Calculations on SrIrTeO6 (P312) with DFT (r2SCAN) (remark: without LO-TO splitting) yield a top zone-centre optical mode of 681 1/cm. Calculations on Zr2Fe (I4/mcm) with DFT (r2SCAN) (remark: without LO-TO splitting) yield a top zone-centre optical mode of 203 1/cm. Calculations on CsCoCl3 (P63/mmc) with r2SCAN+U+rVV10 (remark: without LO-TO splitting) yield a top zone-centre optical mode of 276 1/cm. With DFT (r2SCAN), we obtain for NbV2Al (Fm-3m) (remark: without LO-TO splitting) a top zone-centre optical mode of 335 1/cm. Calculations on RbLaSeS (R3m) with r2SCAN+rVV10 (remark: without LO-TO splitting) yield a top zone-centre optical mode of 222 1/cm. With DFT (r2SCAN), we obtain for Ag(BF4)3 (R3c) (remark: has imaginary modes; without LO-TO splitting) a top zone-centre optical mode of 1306 1/cm. Calculations on Ti5GeSb2 (I4/mcm) with DFT (r2SCAN) (remark: without LO-TO splitting) yield a top zone-centre optical mode of 340 1/cm. With r2SCAN+rVV10, we obtain for MnSn3Te4 (Cmmm) (remark: without LO-TO splitting) a top zone-centre optical mode of 138 1/cm. With DFT (r2SCAN), we obtain for SrCaW2O8 (I-4m2) (remark: without LO-TO splitting) a top zone-centre optical mode of 984 1/cm. With DFT (r2SCAN), we obtain for ScInO3 (R-3) (remark: without LO-TO splitting) a top zone-centre optical mode of 632 1/cm. Calculations on EuTaO4 (C2/c) with DFT (r2SCAN) (remark: without LO-TO splitting) yield a top zone-centre optical mode of 802 1/cm. Calculations on Heusler Co2MnGa with DFT (r2SCAN) (remark: without LO-TO splitting) yield a top zone-centre optical mode of 277 1/cm. When Co2MnGa (Fm-3m) is measured, the highest zone-centre phonon is 260 cm⁻¹ (film, room-temperature infrared reflectance and transmittance). With r2SCAN+rVV10, we obtain for SnGe2F6 (C2/c) (remark: without LO-TO splitting) a top zone-centre optical mode of 545 1/cm. Calculations on NdCrGe3 (P63/mmc) with DFT (r2SCAN) (remark: without LO-TO splitting) yield a top zone-centre optical mode of 290 1/cm. With r2SCAN+U, we obtain for KLiMnO2 (C2/m) (remark: without LO-TO splitting) a top zone-centre optical mode of 578 1/cm. Calculations on ZnTe with r2SCAN+rVV10 (remark: without LO-TO splitting) yield a top zone-centre optical mode of 181 1/cm. Experimentally, it has a highest zone-centre phonon of 176.8 cm⁻¹ (inelastic neutron scattering at room temperature). Calculations on Sc2S3-type Lu2Se3 with r2SCAN+rVV10 (remark: without LO-TO splitting) yield a top zone-centre optical mode of 212 1/cm. With r2SCAN+rVV10, we obtain for tetradymite (Bi2Te2S) (R-3m) (remark: without LO-TO splitting) a top zone-centre optical mode of 203 1/cm. With DFT (r2SCAN), we obtain for La3ZnAlS7 (P63) (remark: without LO-TO splitting) a top zone-centre optical mode of 470 1/cm. Calculations on CaAg2CoF6 (P21/c) with r2SCAN+U (remark: without LO-TO splitting) yield a top zone-centre optical mode of 463 1/cm. Calculations on KLi2As (Pmmn) with DFT (r2SCAN) (remark: without LO-TO splitting) yield a top zone-centre optical mode of 449 1/cm. Calculations on ZnIn2TiO6 (R3) with DFT (r2SCAN) (remark: without LO-TO splitting) yield a top zone-centre optical mode of 680 1/cm. With PBEsol+U, we obtain for LiAg3Ru2O6 (C2/m) (remark: without LO-TO splitting) a top zone-centre optical mode of 655 1/cm. Calculations on MgSnF6 (R-3) with DFT (r2SCAN) (remark: without LO-TO splitting) yield a top zone-centre optical mode of 627 1/cm. With DFT (r2SCAN), we obtain for Mg2SnF6 (P-31m) (remark: without LO-TO splitting) a top zone-centre optical mode of 455 1/cm. With DFT (r2SCAN), we obtain for RbSbO2 (C2/c) (remark: without LO-TO splitting) a top zone-centre optical mode of 620 1/cm. With r2SCAN+rVV10, we obtain for SrCuSbSe3 (P21/m) (remark: without LO-TO splitting) a top zone-centre optical mode of 188 1/cm. Calculations on Rb3SiF7 (P4/mbm) with DFT (r2SCAN) (remark: has imaginary modes; without LO-TO splitting) yield a top zone-centre optical mode of 763 1/cm. Calculations on Ba3Bi2O6 (P-1) with DFT (r2SCAN) (remark: without LO-TO splitting) yield a top zone-centre optical mode of 635 1/cm. Calculations on CsBa2Nb3O10 (P4/mmm) with DFT (r2SCAN) (remark: without LO-TO splitting) yield a top zone-centre optical mode of 951 1/cm. Calculations on beta-SrCN2 (R-3m) with DFT (r2SCAN) (remark: without LO-TO splitting) yield a top zone-centre optical mode of 2041 1/cm. Calculations on SrCo6O11 (P63/mmc) with r2SCAN+U (remark: without LO-TO splitting) yield a top zone-centre optical mode of 784 1/cm.